[DFT (r2SCAN)] monoclinic VCsS2 [C2/c]: ⟨d⟩ from the S site to its 2 NNs = 2.288 Å
[PET-MAD-S 1.6 (machine-learned potential)] monoclinic MoVSi3Ge [Cm], biaxial ε∥ = +4.5%, (100) plane: min. optical phonon freq. at Γ (imag. as negative) = 144.6 cm-1
[DFT-PBEsol] hexagonal Ga2Zr [P6/mmm]: min. optical phonon freq. at Γ (imag. as negative) = 22.97 cm-1
[rVV10] trigonal PtZrHfSe6 [P3m1], [11-20], [1-100] shear strain component = +3.38% (remark: without LO-TO splitting): highest-frequency Γ mode without LO–TO splitting = 246 cm-1
[optB86b-vdW] trigonal IrCsSe2 [P-3m1]: computed minimum direct band gap = 1.162 eV
[DFT (r2SCAN)] K2CaCl4 [C2/m], +1% biaxial strain in the (010) plane: a = 13.49 Å, lattice parameter b = 4.051 Å, cell length c = 8.579 Å, mass density = 2.110 g/cm3, average distance from each atom to its closest neighbor = 2.864 Å, minimum first-shell coordination distance d_min of K = 3.200 Å
[PET-MAD-S 1.6+D3(BJ) (machine-learned potential)] monoclinic PoTe3Se8 [P2/m]: atomic volume = 28.0 Å3/atom
[HISS] tetragonal Zn2CuAg [I4/mmm]: density of electronic states g(E) within roughly 0.2 eV on either side of the Fermi level = 0.206 states/eV per atom, Fermi-surface average of vF = 16.53 10⁵ m/s
[BEEF-vdW] Pd3Si [C2/m]: density of electronic states g(E) within roughly 0.4 eV on either side of the Fermi level = 0.298 states/eV per atom
[optB88-vdW] hexagonal YHCl2 [P63/mmc]: min. optical phonon freq. at Γ (imag. as negative) = 26.44 cm-1
[DFT (r2SCAN)] chalcopyrite InAgSe2 [I-42d], -3% uniaxial deformation along [110] (remark: without LO-TO splitting): highest-frequency Γ mode without LO–TO splitting = 209 cm-1 [experiment: unstrained InAgSe2 (I-42d): highest zone-centre phonon = 219 cm⁻¹ (single crystal, polarised far-infrared reflectivity at room temperature)]
[DFT-PBEsol] Au3Zn2 [Immm], on the lattice of Au3Cu2: density of electronic states g(E) within roughly 0.2 eV on either side of the Fermi level = 0.251 states/eV per atom
[hybrid DFT (HSE06)] triclinic GaInSb2O8 [P-1]: electron band mass = 0.26 mₑ
[BLYP] Cu2HgTiSe4 [I-42m] (remark: doubtful: it includes the strain energy of another functional's geometry): heat of formation = -0.48 eV/atom
[DFT (r2SCAN)] D022 Pd3V: density of electronic states g(E) within roughly 0.2 eV on either side of the Fermi level = 0.812 states/eV per atom, Fermi-surface average of vF = 3.343 10⁵ m/s, spin polarisation in the vicinity of the Fermi level = 42.40 %, largest local spin magnetic moment μ_spin = 1.472 μ_B
[hybrid DFT (HSE06)] orthorhombic Sn4Cu [Ccce], +2% uniaxial deformation along [010]: atomic volume = 24.3 Å3/atom